DFT results

- HfSe3 (hafnium selenide) (P21/m), substitutional Lu impurity at the Hf site (Lu(Hf)), 1 in 8: HSE06+D3(BJ) computed widest band gap in the vicinity of the Fermi level 0.645 eV, computed energy separation between the highest filled and lowest empty states 0.000 eV [experiment: undoped HfSe3 (P21/m): band gap = 1.02 eV]
- Sr-Ag-Pt compound Sr12AgPt3 (R-3): SG4 density of states within about 0.4 eV of the Fermi energy 0.726 states/eV per atom
- IrB3 (iridium boride) (P-6m2), neutral B vacancy defect (Vac(B)) (4-fold site), 72-atom cell, Ir-rich: r2SCAN (remark: doubtful) formation energy E_f 0.12 eV
- Pb4Cd2TeSSe4 (C2): HSE06 computed E_gap 0.78 eV
- imiterite (Ag2HgS2) (P21/c), (010) surface, 11.8 Å film: HSE06 ionization energy 6.00 eV
- Sc4Ru2ZnGa (R-3m), (11-20) surface, 6.9 Å film: HSE06 computed E_gap 0.00 eV
- ZrTa2WC4, (11-20) film, about 8 Å thick, with Hf for the outermost Ta: PBEsol computed E_gap 0.00 eV
- Pd-Au compound Pd2Au (C2/c): PBEsol cell volume per atom 15.4 Å3/atom
- Y-Ni-Sn compound Y5Ni2Sn (Fmmm), neutral antisite Sn on the Ni sublattice (Sn(Ni)), 32-atom cell, from the pure elements: HSE06 (remark: doubtful: it includes the strain energy of another functional's geometry) formation energy E_f -1.09 eV
- Fe-Co-Ni compound FeCoNi3 (Cmcm), (001) face, 3.5 Å film: PBEsol+DMFT maximum long-time d-shell magnetic moment in the paramagnetic phase 2.797 μ_B, maximum equal-time d-shell moment 2.916 μ_B
- La-Ni-Sn compound La6NiSn2 (Fm-3m), (111) face, 5.9 Å film: r2SCAN density of states within about 0.2 eV of the Fermi energy 1.319 states/eV per atom
- Li4CaSb2 (R-3m), Mn substituting for Li (11-fold site), 1 in 28: SCAN (remark: doubtful: the moment doesn't fit the electron count, so bands are partly filled on this k-mesh) net spin magnetization integrated over the cell 4.75 μ_B, largest on-site spin moment 4.231 μ_B
- Au8AgZn5 (I-4), Mg substituting for Zn (site 1 of 2), 1 in 10: PBEsol substitution energy E_sub -0.50 eV
- Zr6BI12 (R-3), Pb substituting for Zr, 1 in 12: HISS (remark: doubtful: the average over energy may be far from the value at the Fermi level itself, and can even change the other way) density of states within about 0.4 eV of the Fermi energy 0.019 states/eV per atom
- Sc-Co-Ag compound Sc6CoAg2 (Amm2), substitutional Zr impurity at the Sc site (Zr(Sc)) (site 2 of 4), 1 in 18: HSE06 substitution energy E_sub 0.02 eV
- In7HgP4As4 (P1), close pair: GFN1-xTB (tight binding) (remark: doubtful: the cell, or its vacuum, may be too small for this result) binding energy Eb of the defect pair (negative for attraction) 0.286 eV
- HgP2 (mercury phosphide) (Pna21): HSE06 E_form -0.04 eV atom⁻¹
- 4H(a)-TaSe2, substitutional Ga impurity at the Ta site (Ga(Ta)) (site 1 of 3), 25% Ga: optB88-vdW density of states within about 0.4 eV of the Fermi energy 0.658 states/eV per atom
- CdTe (cadmium telluride) (Pbca), (010) face, 9.2 Å film: WC conduction band minimum below the vacuum level 3.71 eV [experiment: CdTe (zinc blende, F-43m): electron affinity = 4.28 eV (300 K)]
- Pb5SnS4Se2(10-10) (P-3m1), 7.3 Å film: SOGGA computed E_gap 0.82 eV
- ferropseudobrookite (FeTi2O5), (001) face, 5.0 Å film: PBEsol+SOC electron work function 4.01 eV
- AgAuAl2O4 (silver gold aluminum oxide) (P-6m2), (11-20) face, 7.2 Å film: HSE12s computed minimum direct energy gap 1.663 eV
- Ti-Mo-Co compound Ti4MoCo3 (P4/mmm), (110) face, 10.7 Å film: PBEsol density of states within about 0.2 eV of the Fermi energy 0.876 states/eV per atom
- Ba2TaS2Se2 (I4/mmm), neutral Se vacancy defect (Vac(Se)), 35-atom cell, from the pure elements: r2SCAN formation energy E_f 3.45 eV
- La4RhPd (P4/mcc): SevenNet-l3i5 (machine-learned potential) cell volume per atom 28.7 Å3/atom
- NiRh2S4 (Fd-3m): r2SCAN density of states within about 0.4 eV of the Fermi energy 0.605 states/eV per atom
- InSbGeTe4 (R3m), neutral Sb-on-Te antisite (next to 3 Ge and 3 Sb), 28-atom cell, from the pure elements: r2SCAN+rVV10 formation energy E_f 0.70 eV
- Ga3Al3As4Sb2 (Pmm2): LDA computed widest band gap in the vicinity of the Fermi level 0.344 eV, computed energy separation between the highest filled and lowest empty states 0.344 eV
- RbBa2TaO5 (rubidium barium tantalum oxide) (Immm), (100) face, 4.0 Å film: PBEsol ionization energy 3.69 eV
- Ca3SiO5 (P63mc), F substituting for O (site 3 of 3), 1 in 20: SevenNet-l3i5+D3(BJ) (machine-learned potential) substitution energy E_sub 1.42 eV
- Ta-V-Rh compound Ta2V3Rh (P63/mmc), substitutional Ti impurity at the Ta site (Ti(Ta)), 1 in 12: r2SCAN+SOC density of states within about 0.4 eV of the Fermi energy 0.898 states/eV per atom
- BaPtSnGe2 (I4mm): r2SCAN a-axis lattice constant 4.733 Å, lattice constant c 10.49 Å